Simulation summary

| Formula | Symmetry | System | Method | Remark | Result | measured |
|---|---|---|---|---|---|---|
| W2S3Se | R3m | (0001) biaxial strain, ε = -3.6% | r2SCAN+D3(BJ) | - | mean atomic volume 17.6 Å3/atom | - |
| anatase titanium dioxide | - | +2.25% shear, axes [001] and [100] | HSE06 | - | theoretical Eg 3.70 eV | unstrained TiO2 (anatase, I41/amd): band gap = 3.21 eV (powder, UV-vis diffuse reflectance) |
| AlB2-type CrB2 | P6/mmm | - | r2SCAN+rVV10 | doubtful | mean atomic volume 7.8 Å3/atom | volume = 7.82 Å³/atom (diffraction) |
| zinc aluminate | Cmcm | - | r2SCAN | - | formation energy per atom -2.78 eV atom⁻¹ | ZnAl2O4 (cubic, Fd-3m): formation enthalpy = -2067 kJ/mol |